## CoMnTi6 in I4/mmm, #139, at 1.5 GPa
SevenNet-0 (machine-learned potential) results
V/N: 15.4 A^3/atom

## Pt2MoSe4Te2 in Cm, #8
rev-vdW-DF2 results
V/N: 22.7 A^3/atom

## Nb3C2 in P4/mbm
OFR2 results
V/N: 12.0 A^3/atom

## BiInAgCo in Pmn2_1, #31, -1.5% uniaxial strain along [100]
PBEsol results
V/N: 19.8 A^3/atom

## C6H3F5O3Se in P-1, #2
r2SCAN+rVV10 results
V/N: 11.0 A^3/atom

## NiPd4 in R-3m, #166, spins ferromagnetic
PBEsol results
V/N: 13.8 A^3/atom

## Mg2SnHgSe4 in C2/m
r2SCAN results
V/N: 23.1 A^3/atom

## PbMgBa in P4/nmm, #129
PET-OMat-S (machine-learned potential) results
V/N: 35.0 A^3/atom

## Ga3AlP2As2 in Cm, #8
GFN1-xTB (tight binding) results
V/N: 22.7 A^3/atom

## Ag3Ni2 in I4/mmm, #139
PBEsol results
V/N: 14.1 A^3/atom

## Cd4SnSiO8 in P2/m, at 4.5 GPa
MACE-MPA-0 (machine-learned potential) results
V/N: 11.9 A^3/atom

## PdF3 in R-3c, #167, +3.6% biaxial strain in the (10-10) plane
PET-OMat-S (machine-learned potential) results
V/N: 14.4 A^3/atom
observed: unstrained PdF3 (R-3c): volume = 12.78 Å³/atom (diffraction)

## In4PAs2Sb in P-4m2, #115
MACE-MPA-0 (machine-learned potential) results
V/N: 30.4 A^3/atom

## Pb4CdSe5 in I4/mmm, #139
MACE-MPA-0 (machine-learned potential) results
V/N: 29.0 A^3/atom

## Pt2Si in P-62m
PBEsol results
V/N: 14.4 A^3/atom
observed: Pt2Si (I4/mmm): volume = 15.49 Å³/atom (diffraction)

## InFe4Ti in F-43m, #216, +1.6% biaxial strain in the (111) plane
PBEsol results
remark: doubtful
V/N: 13.0 A^3/atom

## Ni2PdSi2 in I4/mmm, #139, at 4 GPa
r2SCAN results
V/N: 12.7 A^3/atom

## Zn12FeMn3 in Im-3m, #229
PBEsol results
V/N: 12.8 A^3/atom

## InCoSr in Pnma, #62
HSE06 results
V/N: 22.8 A^3/atom

## AuSrAs in P-6m2, #187, -2.4% biaxial strain in the (0001) plane
r2SCAN results
V/N: 24.2 A^3/atom

## CuFeLa2Ge2 in P-6m2, #187
r2SCAN results
V/N: 22.1 A^3/atom

## Al4MgSr in P6/mmm, #191
LDA results
V/N: 21.3 A^3/atom

## hexagonal CdS, started as wurtzite
SevenNet-l3i5 (machine-learned potential) results
V/N: 26.2 A^3/atom
observed: volume = 25.12 Å³/atom (diffraction)

## HgMgSeTe in R3m
LDA results
V/N: 29.7 A^3/atom